DFT results

Calculations on ottemannite Sn2S3 [Pnma] with HSE06+D3 yield a computed electronic band gap of 1.1 eV. When it is measured, the band gap is 1.1 eV (single crystal, XPS and inverse photoemission).
Calculations on Sn(OH)Cl [P-1] with an optimally tuned hybrid with spin-orbit coupling yield a computed electronic band gap of 4.3 eV.
Calculations on stannite Cu2HgSiTe4 with Meep, on r2SCAN+rVV10 with the gap of HSE06 yield a wire-grid polarisation extinction ratio for 193 nm light of 24.4 dB and a pass-axis transmittance of the wire grid at 193 nm of 29 %.
With r2SCAN with independent particles and HSE06's gap, we obtain for Tl2CdGeTe4 [I-42m] a spread in the absorption edge across light polarizations of 0.29 eV, an ion-clamped dielectric constant within the independent-particle approximation (IPA) of 10.75, a photovoltaic efficiency limit for an absorber thickness of 30 nm of 9.9 % and an absorption coefficient at 589 nm of 15.38 per μm.
Calculations on zinc-blende CdSe [F-43m] with r2SCAN+rVV10 yield a highest AO figure of merit for longitudinal acoustic waves of 13.82 10⁻¹⁵ s³/kg, a max. Brillouin FOM (n⁷p²/ρv) of 21.0 10⁻⁹ m² s/kg, a pressure dependence of the mean index of refraction d⟨n⟩/dP of -6.77 10⁻³ per GPa and a maximum stress-optic coefficient of 32.51 per TPa.
Calculations on VNiGe [Pnma] with DFT-r2SCAN yield a volume of 13 Å³/atom.
With DFT-PBEsol, we obtain for La3Ni2Ge2 [Pbcm] a net spin moment of 0.0 μB per atom.
Calculations on hexagonal InGaO3 [P63/mmc] with r2SCANh yield a computed electronic band gap of 3.2 eV. Experiment gives InGaO3 (β-Ga2O3 type, C2/m) a band gap of 3.3 eV (approximate).